Computed values

According to HSEsol, the (100) surface of rutile TiO2 in P42/mnm (4.6 Å film) has a theoretical E_g of 4.9 eV. Experiment gives bulk TiO2 (rutile, P42/mnm) a band gap of 3.0 eV (bulk).
At the HSE03 level, MgZn4S4O in Imm2 shows a theoretical E_g of 2.6 eV.
At the PBE+D3 level, ordered ZnTe0.25Se0.5S0.25 in #111 shows a theoretical E_g of 1.1 eV.
According to rSCAN, CuI in #156 has a theoretical E_g of 2.0 eV. Measurements on CuI (sphalerite, F-43m) find a band gap of 2.95 eV (298 K, direct).
According to GGA-PBEsol, a (101)-oriented surface of Zr2Ir in #140 (4.3 Å film) has a theoretical E_g of 0.0 eV. When bulk Zr2Ir (I4/mcm) is measured, the band gap is 0 eV (a metal, no gap).
According to PBE0+D3(BJ), cubic perovskite YAlO3 has a theoretical E_g of 5.1 eV.
According to r²SCAN, zinc-blende AlAs in F-43m has a theoretical E_g of 1.8 eV. In the lab, it shows a band gap of 2.15 eV (zincblende, 298 K).
According to HSEsol, CsNaF2 in R-3m has a theoretical E_g of 7.3 eV.
According to HSE, a (11-20)-oriented surface of wurtzite ZnTe in #186 (4.4 Å film) has a theoretical E_g of 3.5 eV. In the lab, ZnTe (P63mc) shows an optical gap of 3.13 eV (nanostructure, 1.5 nm, (11-20) face, UV-Vis absorption).
According to HSE, a (100)-oriented surface of Mg2SnO4 in #55 (13.0 Å film) has a theoretical E_g of 3.2 eV.
At the r2SCANh level, ordered Sc0.6Al0.4N in #139 shows a theoretical E_g of 1.3 eV.
According to HSE, a (110)-oriented surface of Ba2PtH6 in #64 (5.4 Å film) has a theoretical E_g of 2.9 eV.
At the LAK level, Hf6ZrMoN4 in #44 shows a theoretical E_g of 0.0 eV.
According to PBE+D3(BJ), a sheet of GeP in C2/m (3 layers) has a theoretical E_g of 0.6 eV. In experiments on bulk GeP (C2/m), the band gap is 0.9 eV.
At the HSE06@PBE level, a (11-20)-oriented surface of ilmenite-type ZnGeO3 in #148 (7.5 Å film) shows a theoretical E_g of 3.7 eV.
According to WC, a (100)-oriented surface of WTiO4 in #119 (5.8 Å film) has a theoretical E_g of 0.0 eV.